Simulation summary

HSE06 gives delafossite CuAlO2 (R-3m, No. 166) (remark: without LO-TO splitting) a top optical phonon of 773 cm⁻¹. When it is measured, the highest zone-centre phonon is 773 cm⁻¹ (delafossite 3R, powder, 300 K, Raman spectroscopy).
r2SCAN+rVV10 gives CaThP2 (R-3m, No. 166) (remark: without LO-TO splitting) a top optical phonon of 289 cm⁻¹.
r2SCAN+rVV10 predicts that CdAuSeCl (C2/m, No. 12) (remark: without LO-TO splitting) has a top optical phonon of 248 cm⁻¹.
r2SCAN+rVV10 gives Rb2Te3 (Pnma, No. 62) (remark: without LO-TO splitting) a top optical phonon of 156 cm⁻¹.